Calculated properties

crystal & space group & case & functional & remark & top zone-centre optical mode [cm^-1] & measured \\
\hline
zinc blende silver iodide & - & ε$_{biax}$ = +3% in the (001) plane & PBE & without LO-TO splitting & 88 & AgI (P63mc): highest zone-centre phonon 112 cm⁻¹ (nanostructure, Raman scattering) \\
hcp aluminum & P6$_{3}$/mmc & - & r2SCAN & without LO-TO splitting & 334 & - \\
Li2NbOsSe6 & R3 & - & SevenNet-0 (machine-learned potential) & without LO-TO splitting & 295 & - \\
GeSi$_{5}$ & Pmma & under an applied pressure of 3 GPa & r2SCAN & without LO-TO splitting & 524 & - \\
SnTe2 & Fd-3m & - & PBE & without LO-TO splitting & 148 & - \\
ordered Ge$_{0.2}$Si$_{0.8}$C & R3m & - & PET-MAD-S 1.6 (machine-learned potential) & without LO-TO splitting & 906 & - \\
MgLa$_{2}$TiO$_{6}$ & R-3 & - & PBEsol & without LO-TO splitting & 719 & MgLa2TiO6 (P21/c): highest zone-centre phonon 722.2 cm⁻¹ (powder, Raman) \\
GeSi$_{2}$ & P-3m1 & ε_[1-100] = +1.2%, uniaxial & PBEsol & without LO-TO splitting & 487 & - \\
Rb$_{5}$PF$_{2}$ & P4/mmm & - & PET-MAD-S 1.6+D3(BJ) (machine-learned potential) & without LO-TO splitting & 219 & - \\
Mg2PI & R3m & - & vdW-DF2 & without LO-TO splitting & 383 & - \\
MnB2 & P6/mmm & on the lattice of TiB2 & PBEsol & without LO-TO splitting & 735 & - \\
potassium niobate (KNbO$_{3}$) & Amm2 & under +3% shear between [001] and [010] & PBE & without LO-TO splitting & 620 & unstrained KNbO3 (orthorhombic perovskite, Amm2): highest zone-centre phonon 600 cm⁻¹ (ceramic, 300 K, Raman) \\